First-principles data

compound & space group & system & experiment & theory & remark & result \\
\hline
rhombohedral CdPSe$_{3}$ & R$\bar{3}$, No. 148 & (0001)-plane biaxial strain: +1% & - & r2SCAN+D3(BJ) & - & perpendicular strain ε$_{⊥}$ along the (0001) normal -0.612 % \\
full-Heusler Co$_{2}$MnGa & - & under 8 GPa & - & DFT (PBEsol) & - & V/N 10.8 Å³/atom \\
trigonal Hg$_{2}$Ga$_{2}$SSe$_{3}$ & P3m1, No. 156 & - & - & DFT-LDA & doubtful: it includes the strain energy of another functional's geometry & ΔH$_{f}$ -0.20 eV per atom \\
tetragonal CsKF$_{2}$ & P4/mmm, No. 123 & - & - & r2SCAN+D3(BJ) & - & V/N 23.4 Å³/atom \\
MgSc2N2F2 & F-43m & - & - & DFT (PBE) & - & ΔH$_{f}$ -2.22 eV per atom \\
trigonal YScInN$_{3}$ & P3m1, No. 156 & - & - & DFT (PBE) & - & direction-averaged hole mass m$_{h}$ (harmonic mean) 0.603 m0 \\
rhombohedral Au$_{4}$InBi & R3, No. 146 & - & - & PET-OMat-S (machine-learned potential) & - & V/N 21.3 Å³/atom \\
trigonal Hf$_{2}$V & P$\bar{3}$m1, No. 164 & (0001)-plane biaxial strain: -2% & - & DFT (PBE) & - & DOS within ~0.2 eV of E$_{F}$ 1.067 states/eV per atom; strain-induced change in total energy 10.18 meV/atom; mean biaxial stress (tension positive) -4.181 GPa \\
tetragonal PbZrO$_{2}$Se & P4/mmm, No. 123 & under 5 GPa & - & DFT-LDA & - & calculated lowest direct band-gap energy E$_{dir}$ 0.774 eV \\
orthorhombic LiH$_{2}$OCl & Cmcm, No. 63 & (100)-plane biaxial strain: +1.5% & unstrained LiH2OCl (Cmcm): volume 11.26 Å³/atom (173 K, diffraction) & DFT (PBE) & - & V/N 11.8 Å³/atom \\
La-123 (Ba$_{2}$LaCu$_{3}$O$_{7}$) & - & (001)-plane biaxial strain: -1.5% & Ba2LaCu3O7 (La-123 structure, Pmmm): a = 3.923, c = 11.782 Å (X-ray diffraction, on the paper's own axes) & DFT (r2SCAN) & - & lattice constant a 3.823 Å; unit cell dimension b 3.867 Å; c lattice constant 11.91 Å; mass density 6.757 g/cm^3; average nearest-neighbor distance 2.085 Å; shortest bond length from Ba to its first coordination sphere 2.731 Å \\
rhombohedral YAlO$_{3}$ & R32, No. 155 & - & YAlO3 (Pnma): density 5.37 g/cm³ (298 K, Ce-activated) & DFT (PBEsol) & - & mass density 4.811 g/cm^3; average nearest-neighbor distance 2.007 Å; lattice constant a 5.335 Å; c lattice constant 13.77 Å; ⟨d$_{NN}$⟩ (Al site, 6-fold coordination) 1.978 Å \\
CdGeI$_{6}$ & - & 2D form, biaxial strain ε$_{∥}$ = -0.8% & - & DFT (PBEsol) & - & VBM depth below vacuum 6.01 eV \\
orthorhombic GeSiCSn & Pmm2, No. 25 & under 12 GPa & - & rev-vdW-DF2 & - & V/N 16.7 Å³/atom \\
FeRhPdNi & Pmmm & - & - & DFT (PBEsol) & - & mass density 10.62 g/cm^3; average nearest-neighbor distance 2.579 Å; lattice constant a 3.571 Å; unit cell dimension b 3.721 Å; c lattice constant 3.810 Å; ⟨d$_{NN}$⟩ (Rh site, 12-fold coordination) 2.618 Å \\
tetragonal Pb$_{3}$Si$_{2}$C & I$\bar{4}$m2, No. 119 & - & - & SevenNet-l3i5 (machine-learned potential) & - & lowest optical-branch frequency at the BZ center (negative for an imaginary mode) 47.41 cm^-1 \\
trigonal Bi$_{2}$O$_{3}$ & P$\bar{3}$m1, No. 164 & under 4.5 GPa & - & DFT (PBE) & - & volume strain ε$_{V}$ -3.636 % \\
tetragonal LaYAl$_{2}$O$_{6}$ & I$\bar{4}$2m, No. 121 & uniaxial strain ∥ [100]: -3.6% & - & DFT-LDA & - & conduction-band effective mass 0.63 m0 \\
γ-Ge3N4 & Fd-3m & - & a = 8.213 Å (γ, spinel), density 6.57 g/cm³ (γ, spinel) & DFT (PBE) & - & lattice constant a 8.320 Å; mass density 6.318 g/cm^3; average nearest-neighbor distance 1.948 Å; shortest bond length from Ge to its first coordination sphere 1.922 Å; maximum first-shell bond length around germanium 2.013 Å \\
cubic BiI & Fm$\bar{3}$m, No. 225 & - & BiI (C2/m): formation enthalpy -13.33 kcal/mol (298 K) & PET-OMAD-S (machine-learned potential) & doubtful: it includes the strain energy of another functional's geometry & ΔH$_{f}$ 0.12 eV per atom \\
tetragonal PtNi$_{3}$Al$_{4}$ & P4/mmm, No. 123 & - & - & PET-OMat-S (machine-learned potential) & - & V/N 12.7 Å³/atom \\
tetragonal CdSnAs$_{2}$ & P$\bar{4}$m2, No. 115 & - & CdSnAs2 (I-42d): Debye temperature 223 K (from elastic constants) & revPBE & - & θ$_{D}$ from the mean sound velocity 215.7 K \\
orthorhombic CoNi$_{2}$Si$_{6}$ & Immm, No. 71 & uniaxial strain ∥ [010]: +1% & - & DFT-LDA & - & DOS within ~0.2 eV of E$_{F}$ 0.156 states/eV per atom \\
MoSTe & P3m1 & +0.8% biaxial strain in the (0001) plane & - & PBE+D3(BJ) & - & V/N 20.7 Å³/atom \\